Simulation summary

formula, space group, system, method, remark, result, experiment
MoSeTe, "P6_3mc, No. 186", -, MACE-MPA-0+D3(BJ) (machine-learned potential), -, cell volume per atom 22.4 Å3/atom, -
TiSiC2, "Cm, No. 8", (001) in-plane biaxial strain of +1.2%, PET-OMat-S (machine-learned potential), -, total energy per atom referenced to zero strain 3.353 meV atom⁻¹; direction-averaged in-plane stress σip (positive for tension) 3.760 GPa, -
GeSi3C3Sn, "Pm, No. 6", -, PET-OMat-S (machine-learned potential), -, cell volume per atom 14.2 Å3/atom, -
MnNiCl2I2, "Cm, No. 8", -, rev-vdW-DF2, -, cell length a 12.59 Å; b-axis lattice constant 3.804 Å; c 6.552 Å; ρ 4.716 g/cc; mean nearest-neighbour distance 2.561 Å; interaxial angle β in the conventional cell 100.4 degrees, -
ScN, P63mc, on the lattice of GaN, LDA, -, computed bandgap energy 2.67 eV, unstrained ScN (Fm-3m): band gap = 0.9 eV
titanium vanadium carbide (Ti2VC3), "I4/mmm, No. 139", -, PBEsol, -, heat of formation -0.78 eV/atom, -
niobium molybdenum nitride (NbMoN2), "P-3m1, No. 164", "(10-10) in-plane biaxial strain of +2%, no out-of-plane cell relaxation", PBE, -, D(E) averaged from about 0.2 eV below to about 0.2 eV above EF 0.408 states/eV per atom; Fermi-surface average of vF 5.810 10⁵ m/s, -
indium gallium aluminum arsenide (InGaAlAs3), "P3m1, No. 156", constrained to the InGaAlP3 lattice, PW91, -, computed bandgap energy 0.54 eV, -
TiMoN2, P-6m2, -, PET-OMAD-S (machine-learned potential), -, elastic modulus C44 179.4 GPa; VRH Poisson's ratio 0.232; aggregate compressional wave velocity VP 8.651 km/s; transverse acoustic velocity vT in polycrystalline form 5.110 km/s; Debye temperature (elastic) 793.1 K, -
beta-silicon nitride, -, relaxed from P63/m, PBEsol, without LO-TO splitting, maximum zone-center phonon frequency (no LO-TO splitting) 1040 cm⁻¹, highest zone-centre phonon = 1047 cm⁻¹ (Raman)
PtCoGeSi, "Pmc2_1, No. 26", "ε_[100] = -3%, uniaxial", revPBE, -, D(E) averaged from about 0.2 eV below to about 0.2 eV above EF 0.306 states/eV per atom, -
GeSnPCl, R3m, -, PET-OMat-S (machine-learned potential), doubtful: it relaxed to a cell whose proportions differ from the given one's by over 8%, elastic modulus C44 10.63 GPa, -